First-principles data

We ran r2SCAN meta-GGA on a random solid solution of Ca$_{3}$Ge$_{0.476}$Pb$_{0.524}$O [Pm-3m] and found that its E$_{f}$ is -1.75 eV atom⁻¹.
We ran r²SCAN+rVV10 on SnAc$_{2}$I$_{2}$ [R-3m] and found that its E$_{f}$ is -1.41 eV atom⁻¹.
We ran r2SCAN meta-GGA on a random solid solution of Gd$_{x}$Y$_{1-x}$AlO$_{3}$ (x = 0.375) [Pnma] and found that its E$_{f}$ is -3.61 eV atom⁻¹.
We ran r2SCAN meta-GGA on a random solid solution of Cu$_{2}$Cd$_{0.375}$Zn$_{0.625}$GeS$_{4}$ [Pmn2$_{1}$] and found that its E$_{f}$ is -0.54 eV atom⁻¹.
We ran r²SCAN+rVV10 on a random alloy of Mg0.636Zn0.364Te [P63mc] and found that its E$_{f}$ is -0.83 eV atom⁻¹.
We ran r²SCAN+U on MgNi$_{2}$O$_{5}$ [Cmcm] and found that its E$_{f}$ is -1.21 eV atom⁻¹.
When Mo$_{7}$La$_{7}$O$_{30}$ [R-3] is calculated with r²SCAN+U, the E$_{f}$ is -2.84 eV atom⁻¹.
When a random alloy of BiV0.5As0.5O4 [I41/a] is calculated with r2SCAN meta-GGA, the E$_{f}$ is -1.77 eV atom⁻¹.
When a random solid solution of Al$_{x}$Pd$_{1-x}$F$_{3}$ (x = 0.5) [R-3c] is calculated with r2SCAN meta-GGA, the E$_{f}$ is -2.62 eV atom⁻¹.
When a random solid solution of Ni$_{x}$Rh$_{1-x}$Al (x = 0.233) [Pm-3m] is calculated with r2SCAN meta-GGA, the E$_{f}$ is -1.03 eV atom⁻¹.
When a random solid solution of Gd$_{x}$Y$_{1-x}$TaO$_{4}$ (x = 0.125) [C2/c] is calculated with r2SCAN meta-GGA, the E$_{f}$ is -3.55 eV atom⁻¹.
Measurements on Ti2Gd2O7 (Fd-3m) find a formation enthalpy of -3823 kJ/mol, or -3.602 eV/atom (high-temperature oxide melt solution calorimetry). We ran r2SCAN meta-GGA on Ti$_{2}$Gd$_{2}$O$_{7}$ [Fd-3m] and found that its E$_{f}$ is -3.59 eV atom⁻¹.
When a random solid solution of CuIn$_{x}$B$_{1-x}$Se$_{2}$ (x = 0.625) [I-42d] is calculated with r2SCAN meta-GGA, the E$_{f}$ is -0.37 eV atom⁻¹.
We ran r²SCAN+rVV10 on Ga$_{4}$HgSb$_{4}$Se [R3m] and found that its E$_{f}$ is -0.23 eV atom⁻¹.
We ran r2SCAN meta-GGA on a random solid solution of Y$_{x}$Ca$_{1-x}$B$_{6}$ (x = 0.5) [Pm-3m] and found that its E$_{f}$ is -0.48 eV atom⁻¹.
When BaS3 [P21212] is calculated with r²SCAN+rVV10, the E$_{f}$ is -1.26 eV atom⁻¹.
When HAsTeO5 [P21/c] is calculated with r²SCAN+rVV10, the E$_{f}$ is -1.19 eV atom⁻¹.
We ran r²SCAN+rVV10 on H$_{2}$TeO$_{4}$ [P2$_{1}$/c] and found that its E$_{f}$ is -1.05 eV atom⁻¹.
We ran r2SCAN meta-GGA on CuPS$_{3}$ [P4$_{2}$/mnm] and found that its E$_{f}$ is -0.31 eV atom⁻¹.
When spinel Ga$_{2}$MnO$_{4}$ is calculated with r²SCAN+U, the E$_{f}$ is -2.17 eV atom⁻¹.
We ran r²SCAN+rVV10 on Bi$_{3}$TeS$_{2}$ [P-3m1] and found that its E$_{f}$ is -0.29 eV atom⁻¹.
We ran r2SCAN meta-GGA on Sc$_{7}$Ge$_{2}$Te$_{2}$ [Imm2] and found that its E$_{f}$ is -0.91 eV atom⁻¹.
We ran r2SCAN meta-GGA on a random solid solution of ZnTi$_{x}$Ge$_{1-x}$O$_{3}$ (x = 0.75) [R-3] and found that its E$_{f}$ is -2.42 eV atom⁻¹.
We ran r²SCAN+rVV10 on CrSeS [P-3m1] and found that its E$_{f}$ is -0.61 eV atom⁻¹.
When a random solid solution of Ca$_{x}$La$_{1-x}$VO$_{3}$ (x = 0.125) [Pnma] is calculated with r²SCAN+U, the E$_{f}$ is -3.23 eV atom⁻¹.
We ran r²SCAN+rVV10 on CaMnC [P4/nmm] and found that its E$_{f}$ is -0.12 eV atom⁻¹.
We ran r²SCAN+rVV10 on a random solid solution of Mg$_{x}$Mn$_{1-x}$Te (x = 0.938) [P6$_{3}$mc] and found that its E$_{f}$ is -1.00 eV atom⁻¹.
When ScSBr [Pmmn] is calculated with r²SCAN+rVV10, the E$_{f}$ is -2.11 eV atom⁻¹.
We ran r2SCAN meta-GGA on a random solid solution of (Y$_{x}$Sc$_{1-x}$)$_{2}$O$_{3}$ (x = 0.375) [Ia-3] and found that its E$_{f}$ is -3.83 eV atom⁻¹.
We ran r2SCAN meta-GGA on a random solid solution of Nb$_{0.75}$Hf$_{2.25}$Si$_{2}$ [P4/mbm] and found that its E$_{f}$ is -0.83 eV atom⁻¹.
We ran r²SCAN+U on a random solid solution of LaTi$_{x}$Cr$_{1-x}$O$_{3}$ (x = 0.75) [Pnma] and found that its E$_{f}$ is -3.48 eV atom⁻¹.
When KFeC$_{6}$O$_{3}$N$_{3}$ [R-3] is calculated with r²SCAN+rVV10, the E$_{f}$ is -0.35 eV atom⁻¹.